Simulation summary

- ordered Mg0.25Zn0.75S [P-43m]: DFT-HSE06 computed minimum direct energy gap 3.58 eV [measured: Mg0.25Zn0.75S (alloy, P63mc): band gap = 3.95 eV (film, 300 K, optical transmission)]
- AgZn2ScO4 [P-3m1]: DFT-HSE06 computed minimum direct energy gap 3.16 eV, computed band gap in the presence of spin-orbit coupling 2.80 eV